Computed values

Within HSE06, Ac1 Br2 I1 in Cmcm, #63 (uniaxial strain ε = +1% along [010]) is found to have a calculated minimum direct band gap of 3.981 eV.

Mo2 S1 Se7 W2 in P3m1, #156 was studied in HISS, where its calculated minimum direct band gap equals 0.998 eV.

Within HSE06, As1 Cd1 P1 Sn1 in I2_12_12_1, #24 (+2% biaxial strain parallel to (100)) is found to have a calculated minimum direct band gap of 0.555 eV, an E_strained − E_unstrained of 5.111 meV/atom and a mean biaxial stress (tension positive) of 1.557 GPa.

wurtzite beryllium sulfide (-0.75% biaxial strain parallel to (11-20)) was studied in GLLB-SC, where its calculated minimum direct band gap equals 7.017 eV.

Li7 O6 Ta1 in R3, #146 (uniaxial strain ε = +1.2% along [0001]) was studied in r2SCAN, where its calculated minimum direct band gap equals 5.223 eV.

As measured, unstrained InGaZnO4 (R-3m) has a band gap of 3.27 eV (powder, optical gap). Within PBEsol0, IGZO in R3m, #160 (uniaxial strain ε = -2% along [0001]) is found to have a calculated minimum direct band gap of 3.704 eV.

Within HSEsol, Al1 B2 N3 in Imm2, #44 (uniaxial strain ε = -1% along [010]) is found to have a calculated minimum direct band gap of 4.718 eV.

As measured, TiO2 (I41/amd) has a smallest direct gap of 3.98 eV (anatase, experiment quoted from earlier work). anatase (titanium dioxide) was studied in vdW-DF2, where its calculated minimum direct band gap equals 2.418 eV.